Task: estimate the r2SCAN result for tetragonal Ag6Al in I4/mmm.
Answer: enthalpy of formation -0.02 eV/atom

Q: What does PBEsol give for Cd2Zn2S3Se in Fmm2?
A: The enthalpy of formation is -0.69 eV/atom.

Task: estimate the r2SCAN result for Rb5TlCl2Br4 in Cm.
Answer: volume 39.0 Å^3/atom

Task: estimate the LDA result for Y substituting for Hf (site 2 of 3) in Hf3TaAl2C2 in P3m1 (1 in 12).
Answer: DOS within ~0.4 eV of E_F 0.381 states/eV per atom

Task: estimate the HSE06 result for a sheet of U2O4BrCl.
Answer: electron affinity χ 5.09 eV

Q: What does PBEsol give for the (110) surface of Mg2NF in I41/amd (5.9 Å film)?
A: The computed E_g (direct) is 0.712 eV.

Task: estimate the MACE-MPA-0 (machine-learned potential) result for neutral vanadium on the Mn site in a sheet of VMn3Te8 (pure-element reservoirs, 36-atom supercell).
Answer: formation enthalpy -0.25 eV

Task: estimate the r2SCAN result for tetragonal BaSn3 in I4/mmm.
Answer: elastic stiffness c33 66.43 GPa, elastic stiffness c44 24.38 GPa, Voigt-Reuss-Hill Poisson ratio ν_VRH 0.242, speed of sound (longitudinal, polycrystalline) 3.298 km/s, isotropic aggregate V_S 1.925 km/s and Debye temperature from elastic constants 200.7 K

Q: What does r2SCAN give for neutral interstitial Sr in trigonal SrRuCoO6 in P312 (pure-element reservoirs, 27-atom supercell)?
A: The formation enthalpy is -3.84 eV.

Task: estimate the r2SCAN+D3(BJ) result for monoclinic ordered PtSSe0.75Te0.25 in Pm.
Answer: unit cell dimension a 6.377 angstrom, unit-cell parameter b 3.685 angstrom and c lattice constant 10.22 angstrom

Q: What does mBEEF give for rhombohedral InCrO3 in R-3?
A: The maximum local spin moment is 2.931 μ_B.
Experimentally, InCrO3 (Pnma) has an ordered moment of 2.5 μB (for Cr, at 1.5 K, by neutron diffraction, on a polycrystal).

Task: estimate the HSE06 result for Er at the Y position in 2H-YCuO2 (sublattice concentration 1/8) (remark: doubtful).
Answer: computed width of the largest electronic gap close to E_F 4.074 eV
Measurements on undoped YCuO2 (phase not stated) find an optical gap of 3.5 eV.

Task: estimate the r2SCAN result for a (10-10) slab of hexagonal HfZrSn in P-62m (20.0 Å thin film).
Answer: work function Φ 3.85 eV

Q: What does HSE06 give for tetragonal BeCdSnSiP4 in I-4?
A: The volume is 20.6 Å^3/atom.

Q: What does PBEsol give for orthorhombic ordered Cs0.75Rb0.25AuO in Imm2 (remark: doubtful)?
A: The orientationally averaged electronic relative permittivity ε_r,∞ is 4.113 and the isotropically averaged refractive index n(λ → ∞) is 2.028.

Task: estimate the HSE06 result for a (11-20) slab of hexagonal KTe in P63/mmc (11.1 Å thin film).
Answer: electron affinity χ 2.50 eV